DFT results

crystal; space group; case; method; result
orthorhombic Sr3Mg4Si4; No. 71; N_i; r2SCAN; "binding energy for single-N insertion 0.92 eV; relaxation volume of one N interstitial 7.9 Å³; difference in total cell magnetic moment (with minus without one interstitial N atom) 0.74 μB"
orthorhombic Ca2PN3; No. 64; -; an estimate of Ce³⁺'s light (PBEsol ΔSCF and a learned potential's force constants); "estimated ΔE_Stokes(Ce³⁺) 0.37 eV; estimated FWHM of each of the two Ce³⁺ emission bands at 300 K 250 meV"
tetragonal Zn5SeS4; No. 119; -; a fit to the RPA's screening (on r2SCAN's bands); reciprocal screening length 1.27 Å⁻¹
monoclinic CsHg2Br5; No. 11; no spin; r2SCAN+rVV10; E_form -0.95 eV/atom
orthorhombic Mg3HgO4; No. 31; -; HSE06 with spin-orbit coupling where it matters, over all directions; electron effective mass 0.35 m0
GdPdAl; Pnma; (101) surface; r2SCAN; specific surface energy 1.17 J/m²
triclinic Fe4Ni3(012) slab; No. 2; -; r2SCAN; specific surface energy 2.45 J/m²
monoclinic Zr2V3Si4(11-1) slab; No. 14; -; r2SCAN; specific surface energy 2.47 J/m²
half-Heusler LiGaSn; -; -; r2SCAN; average volume per atom 21.1 Å³/atom
cubic W3Mo; No. 225; -; r2SCAN+rVV10; magnetic moment per atom 0.00 μB per atom
hexagonal Li2Pd3Pb3(10-10) slab; No. 193; -; BEEF-vdW, on RPBE's structures; "ΔE_ads of H* (DFT, BEEF-vdW) -0.15 eV; CO adsorption energy (BEEF-vdW) -0.69 eV; BEEF-vdW adsorption energy difference E_ads(H) − E_ads(CO) 0.55 eV"
monoclinic AgIn2SbTe2; No. 8; no spin; r2SCAN+rVV10; average volume per atom 34.0 Å³/atom